WC gives intermetallic ZrCu2Zn (110) (Fm-3m, cubic) (slab thickness = 6.5 Å) a work function of 3.7 eV.
PET-OMat-S (machine-learned potential) predicts that intermetallic Ti4VGa3 (I4/mcm, tetragonal) has a bulk modulus of 120 GPa.
r2SCAN gives AgLiSb2O4 (Pm, monoclinic) a volume of 16 Å³/atom.
HSE06+D3 predicts that a nanosheet of In2TeSe (P63mc, hexagonal) (number of layers: 1) has a computed smallest direct gap of 1.925 eV and a hole mass (harmonic mean over directions) of 0.239 m_e.
MVS predicts that S substituting for I in SrAcO2I (I4mm) (1 in 5) has a net spin moment of the cell of 0.996 μB and a largest spin moment on one atom of 0.469 μB.
LDA gives Ge9C (R3m, rhombohedral) (remark: doubtful: it includes the strain energy of another functional's geometry) a formation energy of 0.3 eV/atom.
rev-vdW-DF2 predicts that a thin film exposing the (101) face of intermetallic PtIn2 (thickness of about 11 Å, with substitution of the outermost In by Cd) has a work function of 4.5 eV.
GAM predicts that a neutral Ta vacancy in TaWS4 (R3m) (24-atom cell) has a density of states within about 0.4 eV of the Fermi level of 0.300 states/eV per atom.
HISS gives intermetallic Pd2NiAu (10-10) (R-3m, rhombohedral) (slab thickness = 6.4 Å) a density of states within about 0.2 eV of the Fermi level of 0.231 states/eV per atom, a spin polarisation near the Fermi level of -14.99 % and a largest spin moment on one atom of 1.571 μB.
r2SCAN gives a neutral missing Mo atom (next to 8 Mo) in intermetallic Mo7Ni (Im-3m, cubic) (supercell size: 32 atoms) a mean outward shift of the defect site's first shell of neighbours of -0.033 Å and a largest shift of a host atom of 0.040 Å.
r2SCAN+D3(BJ)-ATM predicts that intermetallic PdIn (001) (P213, cubic) (slab thickness = 10.4 Å) has a work function of 4.3 eV.
HSEsol gives intermetallic CrPd4Au4 (110) (I4/mmm, tetragonal) (slab thickness = 11.9 Å) (remark: not the ground state; doubtful: it includes the strain energy of another functional's geometry) a surface energy of 1.3 J/m2.
PET-OMat-S (machine-learned potential) predicts that Ti2MoSb (P4/mmm) has a bulk modulus of 140 GPa.
HSE06 gives a F-on-C substitution in niobium gallium carbide MAX phase (P63/mmc, hexagonal) (1 out of 8) a density of states within about 0.4 eV of the Fermi level of 0.296 states/eV per atom.
PBEsol predicts that a Nb-on-Ta substitution (site 3 of 4) in tantalum vanadium carbide Ta4V2C3 (P3m1, trigonal) (1 out of 16) has a substitution energy of 0.2 eV.
DD-RSH-CAM predicts that an I-on-At substitution in francium astatide (Pm-3m, cubic) (1 out of 16) has a computed widest gap near the Fermi level of 4.427 eV and a computed gap between filled and empty levels of 4.427 eV.
r2SCAN gives neutral antisite Sc on the In sublattice in scandium indium telluride Sc10In3Te3 (P-62m, hexagonal) (relative to the pure elements, supercell of 32 atoms) a formation energy of 2.4 eV.
r2SCAN+rVV10 predicts that Sc2GeSe4 (R3m, rhombohedral) has a lattice constant a of 3.808 Å and a lattice constant c of 40.72 Å.
PBEsol gives a neutral Mn interstitial in MgMnSn4 (Fmmm) (24-atom cell, from the pure elements) a formation energy of 1.1 eV.
SevenNet-0 (machine-learned potential) predicts that the (11-20) facet of rubidium potassium hydride Rb4KH5 (R-3m, rhombohedral) (slab thickness = 4.1 Å) has a surface energy of 0.3 J/m2.
mBEEF predicts that HfNbCSn (P63mc) has a density of states within about 0.2 eV of the Fermi level of 0.516 states/eV per atom.
AM05 predicts that a H-on-O substitution (next to 2 As and 1 Ru) in RuAsO4 (I41md, tetragonal) (1 out of 16) has a density of states within about 0.4 eV of the Fermi level of 0.405 states/eV per atom.
EAM (force field) predicts that intermetallic MoFe2Pt3 (110) (P4/mmm, tetragonal) (slab thickness = 7.6 Å) has a surface energy of 2.5 J/m2.
PBEsol gives the barium copper cadmium sulfide Ba2Cu2Cd2S5 (C2/m, monoclinic) a computed smallest direct gap of 1.185 eV. In the lab, it shows a band gap of 2.21 eV (UV-vis diffuse reflectance).
optB86b-vdW predicts that a thin film exposing the (110) face of intermetallic Ru2Rh2NiAl5 (thickness t ≈ 8 Å) has a density of states within about 0.2 eV of the Fermi level of 0.531 states/eV per atom.
HSE06 predicts that a Li-on-Ga substitution (site 1 of 2) in intermetallic BaSrGa2Al2 (P4mm, tetragonal) (1 out of 8) has a density of states within about 0.4 eV of the Fermi level of 0.329 states/eV per atom.
r2SCAN predicts that an As-on-S substitution in a sheet of zirconium disulphide (1 out of 24) has a work function of 6.6 eV.
PBEsol gives the (11-20) surface of Y2TeS (R3m) (9.9 Å film) a density of states within about 0.2 eV of the Fermi level of 0.711 states/eV per atom.
HSE12s predicts that a neutral Ta vacancy (next to 1 Ta and 7 W) in Ta3W13 (Amm2) (32-atom cell) has a density of states within about 0.4 eV of the Fermi level of 0.411 states/eV per atom.
PBEsol gives SnZr4PN2 (11-20) (P-6m2, hexagonal) (slab thickness = 6.7 Å) a work function of 3.5 eV.
r2SCAN gives a thin film exposing the (010) face of intermetallic Mg2NiGa3 (film thickness ~8 Å, plane indexed on the ordered lattice, In replacing the outermost Mg atoms) a computed band gap of 0.0 eV.
r2SCAN+D3(BJ) gives the barium calcium lanthanum nitride BaCaLaN2 (P2/m, monoclinic) a computed band gap of 0.0 eV.